Simulation summary

Formula & Space group & Case & experimental value & Theory & Volume per atom [Å³/atom] \\
\hline
BaAg2SiSTe3 & Cm & - & - & DFT-HSE06 & 31 \\
TaCo2B2 & I4/mmm & -2.25% biaxial strain in the (110) plane & - & SevenNet-l3i5 (machine-learned potential) & 9 \\
Pd3Ge2 & #164 & - & - & DFT-PBEsol & 16 \\
ordered In0.25Ga0.75N & #215 & [110] axis strained uniaxially by +2% & - & DFT (LDA) & 12 \\
CdSiN2 & I-42d & - & - & DFT-PBEsol & 12 \\
Ta5W4 & #164 & - & - & AM05 & 17 \\
Au2N2C2SO & #6 & +2% equibiaxial strain in (001) & - & PET-OMat-S+D3(BJ) (machine-learned potential) & 18 \\
rock-salt GaTe & Fm-3m & -1% uniaxial strain along [111] & unstrained GaTe (C2/m): volume = 29.94 Å³/atom (diffraction) & DFT-r2SCAN & 25 \\
TaV2C2 & #71 & - & - & DFT-PBEsol & 11 \\
SrRu2O6 & #162 & -0.8% equibiaxial strain in (10-10) & - & DFT-PBEsol & 13 \\
MgZrIrIn & #216 & - & - & TM & 18 \\
MgSnTe2 & R-3m & - & - & DFT (LDA) & 28 \\
Ti2HfNbRu4 & P4/mmm & - & - & r2SCAN+D3(BJ) & 15 \\
Ag3Al & #25 & - & - & PET-MAD-S 1.6 (machine-learned potential) & 17 \\
Sc2Ir3Zn & #164 & - & - & HISS+SOC & 15 \\
ordered VSe0.25S1.75 & #160 & - & - & vdW-DF2 & 21 \\
AgCuIn2S4 & I-4 & - & - & DFT-r2SCAN & 23 \\
CuCdGaS3 & #8 & +3% equibiaxial strain in (001) & - & PET-OMAD-S (machine-learned potential) & 21 \\
D022 niobium trialuminide & #139 & - & - & optB88-vdW & 16 \\
LiScC & #216 & - & - & DFT-PBEsol & 12 \\
Sr3AsBi & #59 & - & - & DFT-r2SCAN & 36 \\
GaB2P3 & P3m1 & -0.8% biaxial strain in the (0001) plane & - & PET-MAD-S 1.6 (machine-learned potential) & 14 \\
Ti2AgAu5 & Cmmm & - & - & DFT-PBEsol & 17 \\
BeHg6Se5Te2 & #160 & - & - & DFT-r2SCAN & 29 \\